Compound; Symmetry; Case; Functional; Remark; Result; experiment
MoP2 (molybdenum diphosphide); C2/m, No. 12; (100)-oriented surface, 14.7 Å slab; r2SCAN; -; density of electronic states g(E) within roughly 0.2 eV on either side of the Fermi level 0.286 states/eV per atom; -
hcp palladium; -; (0001)-oriented surface, 11.4 Å slab; PW91; -; E_surf 1.36 J m⁻²; Pd (fcc, Fm-3m): mean surface energy 2.1 J/m²
TaNb2CN2; Immm, No. 71; -; PET-OMat-S (machine-learned potential); -; "isotropic shear modulus μ (Hill approximation) 123.3 GPa; modulus of elasticity (Hill average) 322.1 GPa; Hill-averaged Poisson ratio 0.306; longitudinal sound speed in the polycrystalline material 6.632 km s⁻¹; vt (polycrystal) 3.505 km s⁻¹; elastic Debye temperature θD 521.1 K"; -
GeSb2STe3; R3m, No. 160; Bi on the Sb site (BiSb) (next to 6 Te), 1 out of 8; SevenNet-0 (machine-learned potential); doubtful: it includes the strain energy of another functional's geometry; ΔE_sub -0.24 eV; -
MoSTe; P3m1, No. 156; -; PBE+D3(BJ); -; "unit-cell parameter a 3.311 Å; c 25.68 Å"; -
CrGeTe2; P-3m1, No. 164; (10-10)-oriented surface, 3.6 Å slab; PET-OMat-S (machine-learned potential); -; E_surf 0.38 J m⁻²; -
ordered PdNiSi0.5Ge1.5; Pm, No. 6; -; r2SCAN; -; density of electronic states g(E) within roughly 0.4 eV on either side of the Fermi level 0.323 states/eV per atom; -
ScVS2Se2; P3m1, No. 156; neutral S vacancy (Vac_S) (next to 3 Sc), periodic cell with 24 atoms; r2SCAN+rVV10; -; "density of electronic states g(E) within roughly 0.4 eV on either side of the Fermi level 0.294 states/eV per atom; spin polarisation in the vicinity of the Fermi level 10.47 %; net spin magnetic moment per cell 3.716 μ_B; largest on-site spin moment 0.973 μ_B"; -
strontium titanium niobium oxide (Sr2TiNbO6); P4/mmm, No. 123; neutral O vacancy (VO) (next to 1 Nb and 1 Ti), periodic cell with 30 atoms; PBE; -; density of electronic states g(E) within roughly 0.4 eV on either side of the Fermi level 0.295 states/eV per atom; -
SnS2; Fd-3m; (001) surface, 5.2 Å film; HSE06; -; conduction band minimum below the vacuum level 4.27 eV; SnS2 (2H polytype, hexagonal layered, P-3m1): electron affinity 4.16 eV (single crystal, (001) face, 300 K, IPES and XPS secondary electron cut-off)
Cs2O (cesium oxide); R-3m, No. 166; (11-20)-oriented surface, 10.7 Å slab; r2SCAN; -; ionization energy 2.02 eV; -
ordered Ga0.5Al0.5BN2; P3m1, No. 156; -; MS2; -; calculated minimum direct band gap 4.006 eV; -